Calculated properties

We ran revPBE on IrNa4O4 (space group #87) and found that its highest spin moment of any atom is 1.190 μB. We ran AM05 on HgMnS2 (space group Cm) (on the lattice of CdMnS2) and found that its highest spin moment of any atom is 4.165 μB. We ran PBE+U on V2NiBaO7 (space group #59) and found that its highest spin moment of any atom is 1.790 μB. We ran LDA on Li3Ni2SbO6 (space group C2/m) and found that its highest spin moment of any atom is 1.479 μB. Experimentally, it has an ordered moment of 1.62 μB (for Ni, at a low temperature, by neutron diffraction, on a powder). We ran GGA-PBE on AlCu2V6Ca3 (space group #12) and found that its highest spin moment of any atom is 1.330 μB. We ran PBE+U on Fe2BiScO6 (space group #146) and found that its highest spin moment of any atom is 4.230 μB. When Mg2LaNi9 (space group R-3m) is calculated with GGA-PBE, the highest spin moment of any atom is 0.300 μB. When GdNaSSe (space group #160) (ε_biax = +1.5% in the (0001) plane) is calculated with GGA-PBEsol, the highest spin moment of any atom is 6.773 μB, the strain-induced change in total energy is 3.212 meV/atom and the ⟨σ∥⟩ (tension positive) is 1.482 GPa. We ran AM05 on NbHf2VO8 (space group #82) (with the lattice vectors of AlHf2NbO8) and found that its highest spin moment of any atom is 1.419 μB. When HfTiV2O8 (space group Pm) (+0.8% biaxial strain in the (010) plane) is calculated with GGA-PBE, the highest spin moment of any atom is 1.022 μB. When O3-CrNaO2 (with the lattice vectors of NaNiO2) is calculated with r²SCAN, the highest spin moment of any atom is 2.878 μB. We ran GGA-PBEsol on HfFe2BaO6 (space group #123) (remark: doubtful) and found that its highest spin moment of any atom is 1.928 μB.